DFT results

With DD-RSH-CAM, we obtain for Zr3SeS5 (R3) (+1% biaxial strain in the (0001) plane, other dimensions held) a computed band gap of 2.0 eV. With DFT-PBEsol, we obtain for Ga5P4As (R3m) (constrained to the Ga5P4Sb lattice) a lowest optical phonon at the zone centre (negative if imaginary) of 51.72 cm⁻¹. With DFT (r2SCAN), we obtain for BaLaPd2Sb2 (P-3m1) an elastic constant C33 of 88.29 GPa, an elastic constant C44 of 27.84 GPa, a Poisson's ratio (Hill average) of 0.334, a longitudinal speed of sound in a polycrystal of 3.743 km/s, a transverse speed of sound in a polycrystal of 1.867 km/s and an elastic Debye temperature of 205.6 K. Calculations on HgCd2STe2 (C2) with PET-OMat-S (machine-learned potential) yield a volume of 29 Å³/atom. With HSE06+D3, we obtain for Lu2Sc2S4BrCl3 (Fmm2) an energy of mixing from LuScS2Br2 and LuScS2Cl2 in the Pmm2 structure of 2.718 meV/atom. Calculations on half-Heusler TiPtGe (F-43m) (under an applied pressure of 12 GPa) with DFT-PBEsol yield a computed smallest direct gap of 1.921 eV. With PET-OMAD-S (machine-learned potential), we obtain for MoZnSb (I4mm) a bulk modulus of 143 GPa. With DFT (r2SCAN), we obtain for HfNbC (Pmn21) a volume of 15 Å³/atom. Calculations on Zr2TiHfO8 (Imm2) with DFT-PBEsol yield a computed smallest direct gap of 2.688 eV. Calculations on Ti6CSb2 (P-62m) with hybrid DFT (HSE06) (remark: doubtful: it includes the strain energy of another functional's geometry) yield a formation energy of -0.5 eV/atom. Calculations on LaGaSe2 (Pmn21) with AM05 yield a hole mass (harmonic mean over directions) of 0.306 m_e. With rVV10, we obtain for Ca2Ge4AsP3 (Pm) ([010], [001] shear strain component = +6.75%) a density of states within about 0.2 eV of the Fermi level of 0.070 states/eV per atom, an energy relative to the unstrained cell of 15.16 meV/atom and a shear stress of 3.179 GPa. With rev-vdW-DF2, we obtain for TaNbCo3Cu (R3m) ((0001)-plane biaxial strain: +3%) a density of states within about 0.2 eV of the Fermi level of 1.175 states/eV per atom, an energy relative to the unstrained cell of 27.72 meV/atom and a mean in-plane stress, positive in tension of 11.13 GPa. Calculations on Sc2CuAl (P4/mmm) with DFT (r2SCAN) yield a density of states within about 0.2 eV of the Fermi level of 0.603 states/eV per atom, a mean Fermi velocity of 3.737 10⁵ m/s, a Drude plasma energy (mean over directions) of 4.105 eV, a Drude plasma energy (in the basal plane) of 4.066 eV, a Drude plasma energy (along c) of 4.181 eV and a resistivity times mean free path, ρλ (mean over directions) of 13.40 10⁻¹⁶ Ω m². With vdW-DF3-opt2, we obtain for Hf4ZnSnO2 (P-6m2) a density of states within about 0.2 eV of the Fermi level of 0.573 states/eV per atom. Calculations on CuBS2 (I-42d) with DFT (LDA) yield a volume of 14 Å³/atom. Calculations on Mo2CGe (R3m) with DFT-PBEsol yield a phonon-limited resistivity at 300 K of 42 μΩ cm. Experimentally, Si (Fd-3m) has a volume of 20.02 Å³/atom (300 K, diffraction). With hybrid DFT (HSE06), we obtain for hexagonal diamond silicon a volume of 20 Å³/atom. With DFT-PBEsol, we obtain for Ga5AlP4As2 (P3m1) a mean electron effective mass of 0.22 m_e. With PET-OMat-S (machine-learned potential), we obtain for Mo4CoP (I422) an elastic constant C44 of 110.0 GPa, a Poisson's ratio (Hill average) of 0.332, a longitudinal speed of sound in a polycrystal of 6.308 km/s, a transverse speed of sound in a polycrystal of 3.164 km/s and an elastic Debye temperature of 438.1 K. Calculations on BaNbNiAs2 (I-4m2) with DFT (r2SCAN) yield a resistivity times mean free path, ρλ (along c) of 30.77 10⁻¹⁶ Ω m². With r²SCAN+SOC, we obtain for YScAl6 (P-6m2) a computed band gap of 0.0 eV. With DFT-PBEsol, we obtain for lithium hexafluorotitanate (P-31m) ([0001], [1-100] shear strain component = +1.12%) a static dielectric constant of 12. In the lab, Mo2N (phase not stated) shows a formation enthalpy of -19.5 kcal/mol (298.15 K, combustion calorimetry). With DFT (r2SCAN), we obtain for dimolybdenum nitride (Pnnm) a formation energy of -0.3 eV/atom. Calculations on BaCuAl2 (R-3m) (constrained to the BaPtAl2 lattice) with DFT (r2SCAN) (remark: doubtful) yield a Drude plasma energy (in the basal plane) of 5.012 eV and a Drude plasma energy (along c) of 3.504 eV. With DFT-PBEsol, we obtain for YVS4 (I41/amd) a lowest optical phonon at the zone centre (negative if imaginary) of -47.17 cm⁻¹. With WC, we obtain for YRhTe (F-43m) a computed smallest direct gap of 0.148 eV. Calculations on AuSbF6 (R-3) with QSGW yield a computed smallest direct gap of 5.221 eV. Calculations on Ga2NAs (R3m) (under an applied pressure of 3 GPa) with DFT-PBEsol yield a density of states within about 0.2 eV of the Fermi level of 0.137 states/eV per atom, a resistivity times mean free path, ρλ (mean over directions) of 44.43 10⁻¹⁶ Ω m² and a resistivity times mean free path, ρλ (in the basal plane) of 34.99 10⁻¹⁶ Ω m². With SevenNet-l3i5 (machine-learned potential), we obtain for Ag3InAl6 (P-3m1) (remark: doubtful: it relaxed to a cell whose proportions differ from the given one's by over 8%) an elastic constant C11 of 87.20 GPa, an elastic constant C12 of 74.76 GPa, an elastic constant C13 of 67.42 GPa, an elastic constant C33 of 107.7 GPa and an elastic constant C44 of -3.60 GPa. Calculations on MgTi2Sn (P4/mmm) (constrained to the MgSc2Sn lattice) with DFT (r2SCAN) yield a computed band gap of 0.0 eV. With SevenNet-l3i5 (machine-learned potential), we obtain for GaSnIO6 (P312) a lowest optical phonon at the zone centre (negative if imaginary) of 85.77 cm⁻¹.